rock-salt TaC in Fm-3m, +0.75% shear strain between [001] and [110] by LDA => density of states within about 0.2 eV of the Fermi level 0.308 states/eV per atom, mean Fermi velocity 9.546 10⁵ m/s, Drude plasma energy (mean over directions) 8.328 eV, resistivity times mean free path, ρλ (mean over directions) 6.894 10⁻¹⁶ Ω m², energy relative to the unstrained cell 0.377 meV/atom, shear stress 1.498 GPa; vs lab value: unstrained TaC (Fm-3m): plasma energy 7.9 eV (fit to optical phase data)
rock-salt indium mononitride, [111] axis strained uniaxially by -1% by r²SCAN => calculated band gap 0.44 eV; vs lab value: unstrained InN (wurtzite, P63mc): band gap 0.69 eV (298 K)
PtNiSe4 in #12, fixed PtNiS4 cell by r²SCAN+D3(BJ) => mean distance to the nearest neighbour 2.361 Å, mean distance from the Se site to its 3 nearest neighbours 2.399 Å
K4AgCl5 in #166 by PBEsol => static dielectric constant 6.5
Hf3Bi in #223 by WC => lowest optical phonon at the zone centre (negative if imaginary) 49.22 cm⁻¹
Ti3Pt2Au in P4/mmm by HSE06 => formation energy -0.71 eV per atom
SnWS4 in #160 by r²SCAN+rVV10 => volume 20.3 Å³ per atom
TiVN in P4/nmm by PBEsol => calculated band gap 0.00 eV
β-plumbous oxide in #57, ε_biax = -0.5% in the (100) plane by r²SCAN+rVV10 (remark: without LO-TO splitting) => highest zone-center phonon 442 cm⁻¹
ordered Mg0.5Hg0.5Se in #122, +2% strain along [001], no Poisson relaxation by r²SCAN => energy relative to the unstrained cell 2.172 meV/atom, uniaxial stress, positive in tension 1.235 GPa
CeSH in #194 by PBEsol => lattice constant a 3.881 Å, lattice constant c 7.297 Å, density 6.042 g/cm³, mean distance to the nearest neighbour 2.457 Å
LuZrPSe in #160 by PET-MAD-S 1.6 (machine-learned potential) (remark: without LO-TO splitting) => highest zone-center phonon 354 cm⁻¹
Ti3In in Pm-3m by r²SCAN (remark: doubtful) => mean Fermi velocity 2.045 10⁵ m/s
half-Heusler VFeSb, external pressure of 2.5 GPa by LDA => volume 15.0 Å³ per atom
KInO2 in #194 by PBEsol => electron effective mass 0.31 electron masses
beta-tungsten monoboride by PBEsol => transverse speed of sound in a polycrystal 3.608 km/s, elastic Debye temperature 549.2 K; vs lab value: WB (I41/amd): Debye temperature 391 K (calorimetric, low-temperature specific heat)